ThP2O7 in P212121, (010) surface / r²SCAN / VBM depth below vacuum 7.4 eV
tetragonal NaMg₂InTe₄ (sodium magnesium indium telluride) in No. 121 / HSE06 / theoretical band-gap energy 2.7 eV
trigonal Sc₆Hg₂B₁₀Bi in No. 156 / GGA-PBEsol / volume 13 Å3/atom
KScTeSe in R3m / r²SCAN+rVV10 / volume 29 Å3/atom
monoclinic Ca₃(AsO₄)₂ (calcium arsenate) in No. 15, (20-1) surface plane / r²SCAN / VBM depth below vacuum 7.2 eV
trigonal Ni₄MnRe₂As₄TeO₂₆ in No. 143 / r²SCAN+U+rVV10 / E_f -1.5 eV atom⁻¹
orthorhombic La₃SnC (lanthanum tin carbide) in No. 62, (001) surface plane / r²SCAN / surface energy σ 0.8 J m⁻²
Ca20PbHgSn6As6Se18 in P31m / r²SCAN+rVV10 / shear modulus of elasticity 29 GPa / Young's modulus of elasticity 69 GPa
tetragonal K-In compound KIn₄ in No. 139, (114) surface plane / r²SCAN (remark: perhaps lowered by a distortion) / surface energy σ 0.5 J m⁻²
tetragonal Ta₅W₁₇GeSb in No. 99 / r²SCAN / E_f 0.0 eV atom⁻¹
orthorhombic CuInTe₂ (copper indium telluride) in No. 26 / r²SCAN+rVV10 / volume 30 Å3/atom; vs measured: CuInTe2 (I-42d): volume 29.33 Å³/atom (diffraction)
rhombohedral Li₃InV₂O₈ (lithium indium vanadium oxide) in No. 146 / DD-r²SCANH with spin-orbit coupling / offset of the lowest direct gap above the band gap computed with DD-r²SCANH 0.07 eV
trigonal Ni₂V₂O₇ (nickel pyrovanadate) in No. 147 / r²SCAN+rVV10 / shear modulus of elasticity 54 GPa / Young's modulus of elasticity 136 GPa
triclinic Tl₂NbV₅O₁₆ (thallium niobium vanadium oxide) in No. 2 / r²SCAN / E_f -2.4 eV atom⁻¹
rhombohedral Li-Pt-Al compound LiPt₂Al₄ in No. 166 / r²SCAN / density 7.85 g/cm^3 / formation energy ΔE_cp relative to the most competing phases -1 meV atom⁻¹ / E_coh 4.84 eV atom⁻¹ / total DOS at the Fermi energy 0.31 per eV per atom
trigonal SrMg₂As₂ (strontium magnesium arsenide) in No. 164 / evGW0 from r²SCAN / evGW0 direct band gap 2.80 eV